DFT results

At the DFT-r2SCAN level, a neutral N vacancy (next to 6 Mo) in WMo3N4 in P-3m1 (32-atom cell) shows a density of states within about 0.4 eV of the Fermi level of 0.379 states/eV per atom.
At the DFT-PBEsol level, Au₄CoCuSn₂ in I4mm, #107 (remark: doubtful: the cell and its end members may not have kept one structure) shows an energy of mixing from Au2CuSn and Au2CoSn in the P4mm structure of 21.48 meV/atom.
According to HSE06@PBE, the alpha-quartz GeO₂ (0001) surface in P3₂21, #154 (7.7 Å slab) has a calculated band gap of 4.32 eV. In the lab, bulk GeO2 (hexagonal, quartz type, P3121) shows a band gap of 6.6 eV.
At the HSE06@PBE level, a 2D form of In₆S₅Te (remark: doubtful) shows an ionization energy of 6.79 eV.
According to DFT-PBE, the (11-20) surface of wurtzite ZnS in P63mc (5.7 Å film) (remark: doubtful: it includes the strain energy of another functional's geometry) has a surface energy of 0.39 J/m².
According to DFT-PBE, a 2D form of Pt₂Se₆V in C2/m, #12 (2-layer-thick film) has a magnetic moment of 0.11 μB per atom.
According to DFT-PBEsol, Al₂GaInN₃P in Pm, #6 (remark: doubtful: it includes the strain energy of another functional's geometry) has a formation energy of -0.44 eV per atom.
At the PET-OMAD-S (machine-learned potential) level, the (110) surface of rock-salt YN in Fm-3m (6.9 Å film) shows a surface energy of 2.16 J/m².
At the DFT-PBEsol level, the CSi₂ (10-10) surface in P-3m1, #164 (8.3 Å slab) shows a mean distance to the nearest neighbour of 1.873 Å, a distance between the film's outermost nuclei of 8.715 Å and a shortest distance between two atoms of 1.821 Å.
According to DFT-PBEsol, a neutral C vacancy (V_C) in magnesite (CMgO₃) in R-3c, #167 (30-atom supercell) has a net spin moment of the cell of 4 μB and a largest spin moment on one atom of 1.028 μB.
According to DFT-r2SCAN, CMoN₂Nb₃ in I4mm, #107 has a lattice constant a of 4.397 Å and a lattice constant c of 8.603 Å.
At the RPBE+D3 level, Sb substituting for Te in TlGaSeTe in P-6m2 (1 in 8) (remark: doubtful: it includes the strain energy of another functional's geometry) shows a substitution energy of 0.99 eV.
At the DFT-r2SCAN level, A15 Nb₃Pb in Pm-3n, #223 (remark: doubtful: the average over energy may be far from the value at the Fermi level itself, and can even change the other way) shows a density of states within about 0.4 eV of the Fermi level of 0.980 states/eV per atom.
According to RPBE, neutral antisite Li on the Ti sublattice (Li_Ti) in O1-LiS₂Ti (36-site supercell, all Δμ = 0 relative to the elemental phases) (remark: doubtful: it includes the strain energy of another functional's geometry) has a formation energy of 1.08 eV.
According to r²SCAN+rVV10, a sheet of NbSe2 in P63/mmc (1 layer) has a work function of 5.74 eV. In experiments on NbSe2 (P63/mmc), the work function is 5.9 eV.
At the DFT (LDA) level, the cubic AsGa (110) surface (22.4 Å slab) shows an ionization energy of 5.08 eV. Measurements on it find an ionisation energy of 5.49 eV ((110) face, photothreshold).
According to PBE+D3(BJ), a 2D form of Bi₂STe₂ in R-3m, #166 (2-layer-thick film) has a hole mass (harmonic mean over directions) of 0.315 m_e.
At the PBE+rVV10L level, NbSSe in P6₃mc, #186 shows a density of states at the Fermi level of 0.991 states/eV per atom.
According to PBE+D3(BJ), the CdMg₄O₅ (010) surface in Immm, #71 (8.7 Å slab) has an electron affinity of 2.75 eV.
At the PBE+D3(BJ) level, ILiO₄ in I4₁/a, #88 shows a volume of 12.3 Å³ per atom. Experiment gives ILiO4 (P21/c) a volume of 14.40 Å³/atom (diffraction).
At the DFT-PBE level, a neutral Mg vacancy (V_Mg) (site 2 of 3) in CdMg₃O₈Zn₄ in Pm, #6 (32-site supercell, all Δμ = 0 relative to the elemental phases) shows a formation energy of 7.95 eV.
At the DFT-PBEsol level, the Al₂NbRu₄Ti (10-10) surface in R-3m, #166 (3.7 Å slab) shows a surface energy of 2.97 J/m².
At the DFT-PBE level, the (001) surface of Ba2MnO3 in C2/c (19.0 Å film) (remark: not the ground state) shows a mean distance to the nearest neighbour of 2.210 Å, a distance between the film's outermost nuclei of 17.67 Å and a shortest distance between two atoms of 1.916 Å.
According to HSE03, the Cd₂Pb₂S₅Sn (11-20) surface in R3m, #160 (8.0 Å slab) has an electron affinity of 3.27 eV.
At the DFT-PBE level, the N₂TiZr (100) surface in Pmmn, #59 (9.3 Å slab) shows a calculated band gap of 0.00 eV.
At the DFT-PBE level, Sr2ZrTiO6 in I4/m shows a volume of 13.2 Å³ per atom.
At the DFT-PBE level, the (10-10) surface of 4H-Cu in P63/mmc (8.9 Å film) shows a mean distance to the nearest neighbour of 2.530 Å, a distance between the film's outermost nuclei of 7.819 Å and a shortest distance between two atoms of 2.491 Å.
According to PET-MAD-S 1.6 (machine-learned potential), the neutral Ti self-interstitial (Tiᵢ) in C₂SiTi in R3m, #160 (28-site supercell, all Δμ = 0 relative to the elemental phases) has a formation energy of 2.02 eV.
According to DFT-PBEsol, BaO₄RhSr in I4mm, #107 has a lattice constant a of 3.926 Å, a lattice constant c of 12.92 Å, a density of 6.535 g/cm³, a mean distance to the nearest neighbour of 2.155 Å and a mean distance from Rh to its 6 nearest neighbours of 1.992 Å.
At the DFT-PBEsol level, the N₄Ti₃Zr (010) surface in C2/m, #12 (4.6 Å slab) shows a density of states within about 0.2 eV of the Fermi level of 0.529 states/eV per atom.
According to DFT-r2SCAN, the MoW (010) surface in Cmme, #67 (8.9 Å slab) has a work function of 4.75 eV.
At the PET-OMat-S+D3(BJ) (machine-learned potential) level, neutral antisite Se on the S sublattice (Se_S) in S₄SeZn₅ in I-4, #82 (30-site supercell, all Δμ = 0 relative to the elemental phases) shows a formation energy of 0.48 eV.